Within SevenNet-l3i5+D3(BJ) (machine-learned potential), In5GaSb5As [No. 8] is found to have a cell volume per atom of 32.8 Å³ per atom.
BaSrCl4 [No. 123] was studied in PBEsol, where its cell volume per atom equals 29.5 Å³ per atom.
Within MACE-MPA-0 (machine-learned potential), Y2Sc4AlInN8 [No. 69] is found to have a cell volume per atom of 12.2 Å³ per atom.
As measured, MgIn (P4/mmm) has a volume of 23.03 Å³/atom (diffraction). Within PET-MAD-S 1.6 (machine-learned potential), MgIn [No. 166] is found to have a cell volume per atom of 22.7 Å³ per atom.
Experimentally, TiO2 (P42/mnm) has a volume of 10.39 Å³/atom (300 K, diffraction). titanium(IV) oxide (TiO2) [No. 62] was studied in Buckingham (force field), where its cell volume per atom equals 17.1 Å³ per atom.
Sn3PbSe4 [No. 221] was studied in PBE, where its cell volume per atom equals 28.4 Å³ per atom.
L10 iron palladium was studied in MACE-MPA-0 (machine-learned potential), where its cell volume per atom equals 14.0 Å³ per atom.
Within PBEsol, Hf2CSi [Pmn21] is found to have a cell volume per atom of 15.4 Å³ per atom.
NaBiSeTe [No. 160] was studied in SevenNet-0 (machine-learned potential), where its cell volume per atom equals 30.6 Å³ per atom.
Within PET-MAD-S 1.6 (machine-learned potential), KNaPdH4 [No. 119] is found to have a cell volume per atom of 16.1 Å³ per atom.
In2H2ClF3 [No. 69] was studied in PBEsol, where its cell volume per atom equals 18.3 Å³ per atom.
zinc-blende gallium(III) antimonide was studied in PBE, where its cell volume per atom equals 30.0 Å³ per atom.
Within PBEsol, In4Ga2Al2Sb3As5 [No. 38] is found to have a cell volume per atom of 27.7 Å³ per atom.
Pt3AuAg [No. 2] was studied in PBEsol, where its cell volume per atom equals 15.7 Å³ per atom.
BaNa2S2 [No. 164] was studied in MACE-MPA-0 (machine-learned potential), where its cell volume per atom equals 27.7 Å³ per atom.
Within SevenNet-l3i5 (machine-learned potential), TiSi3O8 [No. 156] is found to have a cell volume per atom of 19.0 Å³ per atom.
ZnPb3 [Pm-3m] was studied in RPBE, where its cell volume per atom equals 30.1 Å³ per atom.
CdMgMo2O8 [No. 3] was studied in LDA, where its cell volume per atom equals 11.3 Å³ per atom.
Within SevenNet-l3i5 (machine-learned potential), MgZnSi2P3N [No. 1] is found to have a cell volume per atom of 17.6 Å³ per atom.
In2PAs [No. 8] was studied in PET-OMat-S (machine-learned potential), where its cell volume per atom equals 28.0 Å³ per atom.
Within PBE, AlBAs2 [No. 160] is found to have a cell volume per atom of 18.7 Å³ per atom.
RbTlBi2O4 [No. 5] was studied in PBE, where its cell volume per atom equals 23.1 Å³ per atom.
Within SevenNet-0 (machine-learned potential), Li2TaNbO6 [R3] is found to have a cell volume per atom of 11.0 Å³ per atom.
Within WC, GaAl3PAs3 [No. 8] is found to have a cell volume per atom of 22.3 Å³ per atom.